First-principles data

Within PET-OMAD-S (machine-learned potential), ScGaAl intermetallic in P-6m2, No. 187 is found to have a volume of 17 Å³/atom.
Within r2SCAN, SrMg2Al2 intermetallic in I4/mmm, No. 139 is found to have a volume of 25 Å³/atom.
Within PBEsol, Ga2In2NAs3 in Cm, No. 8 is found to have a volume of 22 Å³/atom.
Within PBEsol, HgAlSeI in P3m1 (remark: doubtful: it relaxed to a cell whose proportions differ from the given one's by over 8%) is found to have a volume of 31 Å³/atom.
Hf2TiAlC4 in Pmmm was studied in optPBE-vdW, where its volume equals 12 Å³/atom.
Within r2SCAN, VAu intermetallic in P4/nmm, No. 129 (P = 4 GPa) is found to have a volume of 15 Å³/atom.
Ir3Mg intermetallic in Cmmm, No. 65 was studied in mBEEF, where its volume equals 14 Å³/atom.
the lanthanum gallium silicide La4Ga3Si5 in Cm, No. 8 was studied in r2SCAN, where its volume equals 22 Å³/atom.
Within PBEsol, the strontium nickel silicide SrNi2Si2 in I4/mmm, No. 139 (-1.2% (001) biaxial strain) is found to have a volume of 16 Å³/atom.
cubic CsCdCl3 in Pm-3m (+1.5% biaxial strain in the (001) plane) was studied in r2SCAN, where its volume equals 30 Å³/atom. As measured, unstrained CsCdCl3 (Pm-3m) has a volume of 28.12 Å³/atom (diffraction).
Within PBEsol, Y2AlSi2 in Immm (-0.5% biaxial strain in the (001) plane) is found to have a volume of 20 Å³/atom. When unstrained Y2AlSi2 (Immm) is measured, the volume is 20.17 Å³/atom (diffraction).
Within vdW-DF2, WMo2 intermetallic in Fmmm, No. 69 is found to have a volume of 17 Å³/atom.